{"compound": "Co3Ge", "space_group": "Pm-3m", "method": "PET-OMat-S (machine-learned potential)", "volume per atom [Å³ per atom]": 11}
{"compound": "Si2CN4", "space_group": "Aea2", "system": "uniaxial strain ∥ [100]: -1.2%", "method": "HSE06+BSE", "lowest direct exciton binding energy [eV]": 1.462, "refractive index at 589 nm including excitonic effects": 1.901}
{"compound": "Ga2Al2As3Sb", "space_group": "C2", "system": "-1% biaxial strain in the (001) plane", "method": "PET-OMAD-S+D3(BJ) (machine-learned potential)", "remark": "without LO-TO splitting", "highest-frequency Γ mode without LO–TO splitting [cm⁻¹]": 365}
{"compound": "SnZnAgSc", "space_group": "Pmmm", "method": "PBEsol", "near-Fermi-level density of states (DOS, window half-width ≈ 0.2 eV) [states/eV per atom]": 0.500, "Fermi-surface average of vF [10⁵ m/s]": 6.090, "G_VRH [GPa]": 42.56, "modulus of elasticity (Hill average) [GPa]": 109.9, "direction-averaged Drude plasma frequency [eV]": 5.651, "ρ × λ (directional average) [10⁻¹⁶ Ω m²]": 10.92}
{"compound": "CsIF6", "space_group": "R-3", "system": "+2% biaxial strain in the (10-10) plane", "method": "r2SCAN", "c-axis length [Å]": 8.370, "ρ_calc [g/cm³]": 3.969, "nearest-neighbor distance averaged over all atoms [Å]": 2.136, "minimum distance from F to its nearest neighbors [Å]": 1.998, "longest center-to-vertex distance in the F coordination polyhedron [Å]": 2.000, "out-of-plane strain normal to (10-10) [%]": -0.709}
{"compound": "BaSnO3", "space_group": "Cmcm", "method": "r2SCAN+D3(BJ)-ATM", "calculated band gap [eV]": 2.8, "experiment": "BaSnO3 (Pm-3m): band gap 3.15 eV (powder, diffuse reflectance)"}
{"compound": "BeSiP2", "space_group": "Pna21", "method": "PBEsol", "electron effective mass [m0]": 0.34}
{"compound": "Cs2AuBr", "space_group": "Fm-3m", "method": "PBEsol", "electron effective mass [m0]": 0.37}
{"compound": "Ir3Ti2La", "space_group": "P4/mmm", "method": "r2SCAN", "near-Fermi-level density of states (DOS, window half-width ≈ 0.4 eV) [states/eV per atom]": 0.512, "highest Gamma-point phonon wavenumber of the calculated cell [cm⁻¹]": 326.9}
{"compound": "ordered Zn0.5Cd0.5S0.25Te0.75", "space_group": "C2", "method": "PBEsol+D3", "electron effective mass [m0]": 0.09}
{"compound": "SnInTlHgI4", "space_group": "Cm", "method": "PBEsol", "volume per atom [Å³ per atom]": 36}
{"compound": "Pt5Au", "space_group": "P4/mmm", "system": "+2.4% biaxial strain in the (001) plane, other dimensions held", "method": "PBEsol", "remark": "without LO-TO splitting", "highest-frequency Γ mode without LO–TO splitting [cm⁻¹]": 170}